Simulation summary

When Cr3Si-type Mo3Si is calculated with PBE0, the bulk elastic modulus is 279 GPa.
We ran r²SCAN on rhombohedral Bi2Se3 [No. 166] and found that its formation energy per atom is -0.4 eV/atom. Experimentally, it has a formation enthalpy of -140.2 kJ/mol (298 K).
When antifluorite Li2Se is calculated with vdW-DF3-opt2, the formation energy per atom is -1.3 eV/atom. As measured, it has a formation enthalpy of -96 kcal/mol (298 K).
We ran MS2 on trigonal SrMn2As2 [No. 164] (remark: in its own antiferromagnetic order) and found that its total magnetic moment per atom is 0.0 μB per atom.
We ran HSEsol on geikielite (MgTiO3) [No. 148] (remark: the highest polar mode's) and found that its zone-center TO phonon frequency is 736 1/cm.
We ran LAK on B1 LiCl and found that its zone-center TO phonon frequency is 183 1/cm. Experiment gives LiCl (Fm-3m) a zone-centre TO phonon of 191 cm⁻¹ (infrared reflectivity oscillator fit).
We ran r2SCAN+rVV10, corrected for spin-orbit coupling on Co2MnSn [Fm-3m] and found that its formation energy per atom is -0.2 eV/atom. Experimentally, it has a formation enthalpy of -62.5 kJ/mol (give or take 0.029, at 298 K, by direct synthesis calorimetry).
When pyrite FeS2 [No. 205] is calculated with r2SCAN+rVV10, the volume per atom is 13 Å³/atom. When it is measured, the volume is 13.24 Å³/atom (diffraction).